| crystal | space group | case | functional | remark | result | lab value |
|---|---|---|---|---|---|---|
| intermetallic YRh3Cu2 | P6/mmm, hexagonal | substitutional La on the Y site (La_Y), 1 of 6 replaced | DFT (PBEsol) | - | density of states within about 0.4 eV of the Fermi level 0.938 states/eV per atom | - |
| indium selenide (In3Se2) | R-3m, rhombohedral | (10-11) slab, 3.5 Å slab | DFT (r2SCAN) | doubtful | work function 4.14 eV | - |
| Zr2MoGe2 | P4/mbm | - | rev-vdW-DF2 | - | density of states within about 0.2 eV of the Fermi level 0.348 states/eV per atom | - |
| tin gold fluoride (SnAu2F8) | P-1, triclinic | sheet, 2-layer stack | DFT-LDA | - | ionization energy 8.77 eV | - |
| ordered PtS0.25Se1.75 | P3m1, trigonal | substitutional P on the Se site (P_Se) (site 1 of 7), 1 of 21 replaced | HSE06+D3(BJ) | - | density of states within about 0.4 eV of the Fermi level 0.118 states/eV per atom | - |
| intermetallic VW2Cr3 | P4/mmm, tetragonal | - | r²SCAN+rVV10 | - | density of states within about 0.2 eV of the Fermi level 0.569 states/eV per atom | - |
| K2Mg2AsSb | P4mm | - | PET-OMat-S (machine-learned potential) | - | bulk modulus 24 GPa | - |
| PdTl2F6 | P-3m1 | (10-11) surface, 10.4 Å film | HLE16 | - | ionization energy 9.45 eV | - |
| intermetallic Ta3Cr8Ga | P3m1, trigonal | neutral vacant Ta site (Va_Ta) (next to 12 Cr, 3 Ga and 1 Ta), 36 atoms per supercell, pure elements as reference | DFT (r2SCAN) | - | formation energy 5.21 eV | - |
| scheelite-type lutetium orthovanadate | - | substitutional Sr on the vanadium site (Sr_V), 1 of 8 replaced | HISS | doubtful | calculated widest gap near the Fermi level 2.343 eV | undoped LuVO4 (I41/amd): band gap = 3.76 eV (optical absorption) |
| intermetallic Co2Ni(110) surface | I4/mmm, tetragonal | 5.2 Å slab | DFT (r2SCAN) | - | density of states within about 0.2 eV of the Fermi level 0.783 states/eV per atom; spin polarisation near the Fermi level -66.83 %; largest spin moment on one atom 2.017 μB | - |
| AgInSe2 (silver indium selenide) | C2/m, monoclinic | - | DFT (r2SCAN) | - | volume 22.6 Å³/atom | AgInSe2 (I-42d): volume = 27.27 Å³/atom (diffraction) |
| titanium tungsten silicide (Ti3WSi8) | C222, orthorhombic | - | LDA (VWN) | - | density of states within about 0.4 eV of the Fermi level 0.345 states/eV per atom | - |
| intermetallic Ca3Sn(10-11) surface | P6_3/m, hexagonal | 12.4 Å slab | PBEsol+D3(BJ) | - | calculated band gap 0.00 eV | - |
| bixbyite yttrium oxide | - | substitutional Na on the Y site (Na_Y) (site 1 of 2), 1 of 16 replaced | DFT (r2SCAN) | - | substitution energy 9.88 eV | - |
| lanthanum telluride (La4Te7) | Cmm2, orthorhombic | neutral vacant Te site (Va_Te) (6-fold site), La-rich limit, 33-atom supercell | hybrid DFT (HSE06) | doubtful: it includes the strain energy of another functional's geometry | formation energy -1.26 eV | - |
| intermetallic Ti4NiAl7 | Immm, orthorhombic | neutral B in an interstitial position (B_i), 36 atoms per supercell, pure elements as reference | vdW-DF3-opt2 | doubtful: it includes the strain energy of another functional's geometry | formation energy 0.42 eV | - |
| pseudobrookite-type aluminum titanate | - | substitutional Ta on the Ti site (Ta_Ti), 1 of 6 replaced | r²SCAN+rVV10 | - | net spin moment of the cell 1 μB; largest spin moment on one atom 0.170 μB | - |
| CaLaInSn | F-43m | - | DFT (r2SCAN) | - | lattice constant a 7.811 Å | - |
| hafnium tantalum carbide (Hf5TaC6) | - | (010) film, roughly 15 Å in thickness, corresponding to a {110} face of the cubic parent | DFT (r2SCAN) | - | density of states within about 0.2 eV of the Fermi level 0.249 states/eV per atom | - |
| As2Se3 (arsenic triselenide) | C2/m, monoclinic | - | PET-OMat-S+D3(BJ) (machine-learned potential) | - | volume 23.2 Å³/atom | volume = 23.13 Å³/atom (diffraction) |
| BaCrP2O7 | P-1, triclinic | - | N12 | - | largest spin moment on one atom 3.635 μB | - |
| cesium rubidium scandium sulfide (CsRb3Sc4S8) | R3m, rhombohedral | - | WC | doubtful: it includes the strain energy of another functional's geometry | energy of mixing from CsScS2 and RbScS2 in the R3m structure 3.358 meV/atom | - |
| BeHgZnS3 | Imm2 | (100) surface, 7.4 Å film | DFT (r2SCAN) | - | electron affinity 4.04 eV | - |